Computed values

- Al5CuTe8 (C2), temp. 600 K: r2SCAN+rVV10 Λ_median of heat-carrying phonons 47 nm, median vg of heat-carrying phonons 1.9 km s⁻¹, median lifetime of heat-carrying phonons 23 ps
- BaCN2 (R-3m): DFT (r2SCAN) (remark: without LO-TO splitting) ω_max(Γ) 2002 cm^-1; vs experiment: BaCN2 (tetragonal, I4/mcm): highest zone-centre phonon 1960 cm⁻¹ (powder, FT-IR)
- InLa3S6 (P21212): DFT (r2SCAN) C11 114 GPa, C12 50.9 GPa, C13 47.1 GPa, C22 109 GPa, C23 37.0 GPa, C33 110 GPa
- PtAs2 (Pa-3): r2SCAN + spin-orbit coupling (remark: The undoped crystal's own electrons and holes change the coefficient by 10 μV/K or more up to 10¹⁹ per cm³ at 600 K and up to 10¹⁹ at 900 K, and the second set's often at heavier doping and lower temperature too. Those values hang on the gap, and on giving electrons and holes the same relaxation time. r2SCAN usually makes a gap too narrow. HSE06 gives these bands a gap of 0.64 eV) intrinsic conductivity normalised by the relaxation time τ at 300 K 0.0027 ×10¹⁸ per Ω m s, intrinsic conductivity normalised by the relaxation time τ at 600 K 0.30 ×10¹⁸ per Ω m s, intrinsic conductivity normalised by the relaxation time τ at 900 K 1.8 ×10¹⁸ per Ω m s
- ZrCu2Sr2S5 (C2/m), mobile electrons: r2SCAN + spin-orbit coupling (remark: The undoped crystal's own electrons and holes change the coefficient by 10 μV/K or more up to 10¹⁹ per cm³ at 600 K and up to 10²⁰ at 900 K, and the second set's often at heavier doping and lower temperature too. Those values hang on the gap, and on giving electrons and holes the same relaxation time. r2SCAN usually makes a gap too narrow. HSE06 gives these bands a gap of 0.91 eV) 600 K Seebeck coefficient when doped to 1e+18 carriers per cubic centimeter -123 μV K⁻¹, 600 K Seebeck coefficient when doped to 1e+19 carriers per cubic centimeter -284 μV K⁻¹, 600 K Seebeck coefficient when doped to 1e+20 carriers per cubic centimeter -195 μV K⁻¹, 600 K Seebeck coefficient when doped to 1e+21 carriers per cubic centimeter -61 μV K⁻¹
- anti-K2NiF4-type Ca4P2O: r2SCAN + spin-orbit coupling intrinsic Seebeck coefficient at 900 K with DOS scattering -860 μV K⁻¹
- TiFeBiSrO6 (R3), temp. 300 K: r2SCAN+U κL 2.8 W/(m K), lattice thermal conductivity κl in the absence of isotopic disorder 2.8 W/(m K), κ_lat (grain size 100 nm) 2.0 W/(m K), thermal diffusivity of the lattice 1.0 mm²/s, volumetric heat capacity at constant volume 2.70 MJ/(m³ K), heat-capacity-weighted anharmonic phonon linewidth as a percentage of frequency 4.0
- SrS2 (I4/mcm), temp. 300 K: DFT (r2SCAN) κL ∥ a (within one 100 nm grain) 3.4 W/(m K), single-grain lattice thermal conductivity κl (b axis, 100 nm grain) 3.4 W/(m K), κL along c in a single 100 nm grain 3.0 W/(m K)